Calculated properties

Ta4Nb5 in I4/mmm | LDA (VWN) | density of states within about 0.2 eV of the Fermi energy 1.419 states/eV per atom
InGaAsSb in P4/mmm, at 0.5 GPa | r²SCAN+rVV10 | density of states within about 0.2 eV of the Fermi energy 0.530 states/eV per atom | average band velocity magnitude at EF 8.344 10⁵ m/s
AsNi9Os2 in P4/mmm | LDA | calculated VBM–CBM gap 0.00 eV
palladium monosulfide in P63/mmc, -2% equibiaxial strain in (0001) | MACE-MPA-0 (machine-learned potential) | volume per atom 16.5 A^3/atom [experiment: unstrained PdS (P42/m): volume 17.08 Å³/atom (diffraction)]
Ag2C2O6Zn in P-3 | LDA | calculated VBM–CBM gap 1.46 eV
Te2Se in P63mc, started as Cmc21 | HSE06+D3(BJ) | calculated lowest direct bandgap 0.868 eV
C4NbW3 in Fmm2 | PBEsol | enthalpy of formation -0.23 eV/atom
Fe6O in P-31m | HSE06 | enthalpy of formation -0.26 eV/atom
Cu4MoNi3 in P-4m2, fixed CoNi3Cu4 cell | PBEsol | density of states within about 0.2 eV of the Fermi energy 1.119 states/eV per atom
AgO2Y in R-3m | SevenNet-l3i5 (machine-learned potential) | second-order elastic constant C44 10.02 GPa | Poisson's ratio (Hill) 0.376
TaCrIr6 in P4/mmm | SevenNet-l3i5 (machine-learned potential) | second-order elastic constant C44 171.8 GPa | Poisson's ratio (Hill) 0.308 | vL (polycrystal) 5.090 km s⁻¹ | polycrystalline transverse sound velocity 2.680 km s⁻¹ | θD from elastic constants 365.5 K
CCdHf2Mn in P4/mmm | r2SCAN (remark: doubtful: a missing or small moment may come from starting with too little spin, or none) | density of states within about 0.4 eV of the Fermi energy 0.484 states/eV per atom
CuMo2Ti3 in P4/mmm | LDA | volume per atom 14.5 A^3/atom
CoGeHf2 in P21/m | SevenNet-0 (machine-learned potential) (remark: doubtful: it relaxed to a cell whose proportions differ from the given one's by over 8%) | volume per atom 17.5 A^3/atom
Mg2OSc6 in Fm-3m, -3.6% equibiaxial strain in (001) | r²SCAN+D3(BJ)-ATM | density of states within about 0.2 eV of the Fermi energy 1.031 states/eV per atom | E(ε) − E(0) 20.14 meV atom⁻¹ | average in-plane normal stress (+ tensile, − compressive) -4.594 GPa
Mn5Co6Si in Immm | r2SCAN | density of states within about 0.4 eV of the Fermi energy 0.593 states/eV per atom | degree of spin polarisation around EF 68.76 % | maximum local spin moment 3.156 Bohr magnetons
CoNi in P-3m1 | r2SCAN | enthalpy of formation -0.02 eV/atom
Cl6SnZn in P3 | r2SCAN | volume per atom 24.2 A^3/atom
Hf2S2Se8Sn3 in P3m1 | r²SCAN-L | calculated lowest direct bandgap 1.137 eV
Br3Se in Cm | GLLB-SC (remark: doubtful) | conduction-band effective mass 2.10 m_e
Au3CoNi4 in Cmmm | HISS (remark: doubtful: the cell isn't fully relaxed) | magnetization M 0.75 Bohr magnetons per atom
Ge3Sn in P-4m2 | PET-OMat-S (machine-learned potential) | lowest zone-center optical phonon frequency (negative if imaginary) 55.81 cm^-1
thortveitite-type scandium digermanate, at p = 9 GPa | HSE06 | calculated lowest direct bandgap 6.682 eV | median optical excitation energy 11.62 eV
O3PbZn2 in Immm | HSE06 | θD from elastic constants 348.6 K
MnPd5 in Amm2 | PET-OMat-S (machine-learned potential) | enthalpy of formation -0.14 eV/atom
dialuminum triselenide in Pna21, at p = 1.5 GPa | r2SCAN | longest Se bond length in the first coordination shell 2.757 Å | ΔV/V -3.648 %
silver tetracyanoborate in P-43m, -0.8% equibiaxial strain in (001) | PBEsol | volume per atom 18.3 A^3/atom
Bi2Se9Si3 in P63/m | HSE06+D3 | volume per atom 30.8 A^3/atom
CdHgS3SeZn2 in Cm | r²SCAN+rVV10 | direction-averaged hole mass mh (harmonic mean) 0.315 m_e
Au6HfMn in C2/m | PBEsol (remark: without LO-TO splitting) | highest-frequency Γ mode without LO–TO splitting 166 cm^-1
magnesium titanium trioxide in P4mm | PBEsol (remark: doubtful) | direction-averaged hole mass mh (harmonic mean) 1.375 m_e
AgFeSe4Sn in Imma, (001) in-plane biaxial strain of +2%, no out-of-plane cell relaxation | SevenNet-0 (machine-learned potential) | E(ε) − E(0) 6.665 meV atom⁻¹ | average in-plane normal stress (+ tensile, − compressive) 2.189 GPa